Calculated properties

fcc nickel, FM / r2SCAN / DOS within ~0.4 eV of E_F 1.277 states/eV per atom / spin polarization ratio near the Fermi energy -77.92 % / maximum local spin moment 0.750 μB [experiment: Ni (Fm-3m): ordered moment = 0.6 μB (for Ni, reduced to saturation at 0 K)]